We ran r²SCAN on PbICl in P-62m and found that its electronic contribution to the dielectric constant is 6.98. When LaPdSnH₂ in #194 is calculated with r2SCAN+rVV10, the E<sub>f</sub> is -0.73 eV atom⁻¹. When RhO(OH) in Pmn21 is calculated with r2SCAN, of the electrons alone, at long wavelengths, the refractive index is 2.995 and the n<sub>max</sub> − n<sub>min</sub> is 0.214. We ran HSE on P<sub>2</sub>S in P3<sub>1</sub>21 and found that its theoretical energy band gap is 1.68 eV. We ran r²SCAN on ScTi2O4 in I4/mmm and found that its D<sub>calc</sub> is 4.61 g cm⁻³, its energy of cohesion is 6.67 eV atom⁻¹ and its density of states at the Fermi level is 0.309 per eV per atom. We ran GGA-PBE on Li<sub>2</sub>InGa<sub>2</sub> in R-3m and found that its E<sub>f</sub> is -0.20 eV atom⁻¹. When CsNa<sub>2</sub>As in Pmmn is calculated with r2SCAN+rVV10, the net spin moment is 0.00 Bohr magnetons per atom. When Y₃Mg₃RuCl in #129 is calculated with r2SCAN+rVV10 (remark: the magnetic order is undecided), the largest site-resolved magnetic moment is 0.36 μB, the net magnetization is 0.00 T, the abs(P(E<sub>F</sub>)) is 0.0 % and the E(lowest non-FM order) − E(FM) is -1 meV per magnetic atom. We ran r²SCAN on NbMo<sub>5</sub> in P-3m1 and found that its net spin moment is 0.00 Bohr magnetons per atom. When delafossite AgRhO<sub>2</sub> in R-3m (temperature: 300) is calculated with r²SCAN, the relative weight of four-phonon processes in the scattering of heat-conducting phonons at room temperature (r2SCAN Boltzmann transport) is 16 %, the mean free path above which phonons carry half of the heat at room temperature (Boltzmann transport, r²SCAN) is 91.3 nm and the lattice thermal conductivity enhancement on isotopic purification at room temperature (r2SCAN) is 1.0 %. We ran r²SCAN on Mg3Pd in Fm-3m and found that its net spin moment is 0.00 Bohr magnetons per atom. As measured, GaS (β) has a band gap of 2.5 eV (indirect). We ran HSE on gallium(II) sulfide (GaS) in C2/m and found that its theoretical energy band gap is 1.92 eV. We ran r2SCAN+rVV10 with independent particles and HSE06's gap, at 589 nm on LiSbO2 in C2/c and found that its birefringence Δn at 589 nm for a photon energy below the direct gap is 0.183 and its refractive index at 589 nm (for photon energies below the direct gap) is 2.10. As measured, CsLiMoO4 (F-43m) has an electronic permittivity of 2.47 (from refractive indices by prism coupling, on a single crystal). When cesium lithium molybdate (CsLiMoO<sub>4</sub>) in R3 is calculated with r²SCAN, the electronic contribution to the dielectric constant is 2.59. When ZnBe<sub>2</sub>N<sub>2</sub> in I4/mmm (temperature: 300) is calculated with r²SCAN, the relative weight of four-phonon processes in the scattering of heat-conducting phonons at room temperature (r2SCAN Boltzmann transport) is 4 % and the mean free path above which phonons carry half of the heat at room temperature (Boltzmann transport, r²SCAN) is 83.9 nm. When Sr<sub>2</sub>CoScPO<sub>3</sub> in P4/nmm is calculated with r2SCAN, for the best-conducting or the mean polarisation (remark: above a zero of ε1 at 0.93 eV that is too damped to count), the E<sub>pl</sub> of the lowest plasmon mode (best-conducting or average polarization) is 13.10 eV. We ran r2SCAN+rVV10 on Cd(NO<sub>3</sub>)Cl in Pc and found that its cell volume per atom is 15.8 Å^3/atom. When Ba<sub>3</sub>Ge<sub>2</sub>N<sub>2</sub> in P2<sub>1</sub>/m is calculated with r2SCAN+rVV10, from the Fermi surface, the ⟨ω<sub>p</sub>⟩ is 1.97 eV. When ε-FeO(OH) in Pmn21 is calculated with r2SCAN+rVV10, at 0 K, by one route, the spontaneous polarization is 38.2 μC/cm². When RbB<sub>2</sub>F<sub>7</sub> in C2/c is calculated with r2SCAN+rVV10, the D<sub>calc</sub> is 2.64 g cm⁻³, the decomposition energy (negative if stable) is 20 meV/atom and the energy of cohesion is 5.12 eV atom⁻¹. We ran GGA-PBEsol on AuCdSb in F-43m and found that its E<sub>f</sub> is -0.12 eV atom⁻¹. We ran r²SCAN on tantalum dihydride (TaH<sub>2</sub>) in Fm-3m and found that its frequency of the highest optical mode at q = 0 neglecting LO–TO splitting is 1312 cm-1, its wavenumber of the softest optical phonon is 1056 cm-1 and its partial-Hessian vibrational wavenumber of H (other atoms frozen) is 1188 cm-1. When RbBaBi in P6<sub>3</sub>/mmc is calculated with r2SCAN+rVV10, the theoretical energy band gap is 0.50 eV. We ran r²SCAN on Ga2O3 in P21 and found that its max. k_t² is 4.4 %, its maximum longitudinal piezoelectric strain coefficient is 8.6 pC/N, its maximum longitudinal piezoelectric stress coefficient is 1.19 C/m2, its maximum effective transverse piezoelectric coefficient e<sub>31</sub>,f is 1.08 C/m2, its piezoelectric voltage coefficient g<sub>33</sub> along the direction of its maximum is 63.3 mV m/N and its maximum energy harvesting figure of merit e<sub>31</sub>,f²/ε is 9.3 GPa. We ran r²SCAN on NaGa<sub>4</sub> in I4/mmm and found that its minimum eigenvalue of the electron-phonon resistivity tensor ρ<sub>e</sub>-ph at room temperature is 10.38 μΩ·cm, its resistivity anisotropy ρ<sub>max</sub>/ρ<sub>min</sub> is 4.77, its ρ<sub>ph</sub>(77 K) from Ziman's formula with r2SCAN is 2.68 μΩ·cm, its phonon-limited (1/ρ)(dρ/dT) at room temperature from r2SCAN is 0.35 % per K, its τ<sub>Drude</sub> (300 K, r2SCAN) is 11.0 fs and its r2SCAN plasma frequency is 5.61 eV. As measured, CuI (F-43m) has a volume of 27.74 Å³/atom (diffraction). When copper(I) iodide (CuI) in P-3m1 is calculated with r2SCAN+D4, the cell volume per atom is 26.5 Å^3/atom. When YPd<sub>2</sub>Si<sub>2</sub> in I4/mmm is calculated with r2SCAN, from the Fermi surface, the ⟨ω<sub>p</sub>⟩ is 5.59 eV. We ran r2SCAN+rVV10 on BaCu in P6<sub>3</sub>/mmc and found that its net spin moment is 0.00 Bohr magnetons per atom. When K<sub>2</sub>CuSbCl<sub>6</sub> in Fm-3m is calculated with r2SCAN+rVV10, the conduction-band density of states effective mass is 0.95 mₑ, the electron effective mass in the lightest direction is 0.38 mₑ, the heaviest principal electron mass is 0.38 mₑ, the splitting between the lowest and next conduction bands at the conduction band minimum is 2.24 eV, the valence-band DOS effective mass is 1.10 mₑ and the hole effective mass in the lightest direction is 0.42 mₑ. When Cu<sub>2</sub>ScInO<sub>4</sub> in R-3m is calculated with r²SCAN, the D<sub>calc</sub> is 5.52 g cm⁻³, the decomposition energy (negative if stable) is 17 meV/atom and the energy of cohesion is 5.15 eV atom⁻¹. We ran r²SCAN on CaAl<sub>2</sub>Ge<sub>2</sub> in P-3m1 and found that its E<sub>f</sub> is -0.48 eV atom⁻¹. We ran HSE on CsCoTi<sub>2</sub>O<sub>6</sub> in Immm and found that its theoretical direct gap E<sub>g</sub>^dir is 3.43 eV.